Computed values

crystal, space group, system, experiment, functional, remark, result
YAlO3, -, "(11-20) film, about 11 Å thick", -, revPBE, -, electron affinity (EA) 2.2 eV
hafnium carbide, No. 186, "carbon-site nitrogen (site 1 of 2), x_N = 25%", -, PBE0, doubtful, cell spin magnetic moment 0.199 μ_B; largest local magnetic moment (spin contribution) 0.043 μ_B
Co3Cu3Al2, No. 166, -, -, EAM (force field), -, mean atomic volume 13 A^3/atom
ZrTi5N6, No. 12, "neutral titanium monovacancy (site 2 of 3), simulation box of 36 atoms", -, PBEsol, -, DOS within ~0.4 eV of E_F 0.354 states/eV per atom
(11-20)-oriented In2AlP2As surface, No. 156, slab thickness = 4.1 Å, -, SCAN, -, ionization potential 5.7 eV
Ta4NbC5, -, "(100)-cut slab, approximately 9 Å thick, {211} in cubic notation, with titanium replacing the outermost tantalum", -, r2SCAN, -, DOS within ~0.2 eV of E_F 0.277 states/eV per atom; DOS spin polarization near E_F -25.53 %; largest local magnetic moment (spin contribution) 0.206 μ_B
PdPtAs4, No. 2, -, -, r2SCAN, -, theoretical smallest direct gap 0.810 eV
(010)-oriented GeSi3 surface, No. 31, H-terminated 7.8 Å slab, -, PBEsol, -, "distance between the slab's top and bottom atomic planes, not counting H 5.743 Å; minimum interatomic distance excluding H atoms 2.345 Å"
(11-20)-oriented magnesium silicon nitride surface, No. 160, slab thickness = 4.6 Å, -, HSE06@PBE, -, ionization potential 6.0 eV
SnPtSe4, No. 12, -, -, PBEsol, -, theoretical band-gap energy 0.0 eV
FeCu4Al5, P4/mmm, "Ru substituting for Fe, 1 in 4", -, PBEsol, -, unit-cell edge length a 2.947 Å; lattice parameter c 14.59 Å; average nearest-neighbor distance at the 8-coordinate dopant site 2.504 Å; relative change in mean atomic volume 0.867 %
beta-gold monoselenide, -, -, "a = 8.363 Å (powder X-ray diffraction, on the paper's own axes)", PBEsol, -, unit-cell edge length a 7.819 Å; unit-cell parameter b 3.733 Å; lattice parameter c 6.451 Å; mass density 10.33 g/cm³; average nearest-neighbour interatomic distance 2.462 Å; conventional unit cell angle β 109.6 °
(100)-oriented barium carbonate surface, No. 12, slab thickness = 6.7 Å, -, PBEsol, -, surface energy γ 0.3 J m⁻²
Sn3GeSi2N8, No. 6, "nitrogen-site carbon (site 2 of 8), x_C = 12.5%", -, LAK, -, theoretical maximum bandgap in the neighbourhood of the Fermi energy 0.535 eV; theoretical HOMO-LUMO energy gap ΔE_HL 0.000 eV
rock-salt NbC, Fm-3m, "(001) surface, 4.4 Å film", NbC (Fm-3m): work function 3.8 eV, PBEsol, -, electron work function 3.4 eV
(10-10)-oriented MgZnO2 surface, No. 166, slab thickness = 5.2 Å, -, rev-vdW-DF2, -, ionization potential 4.2 eV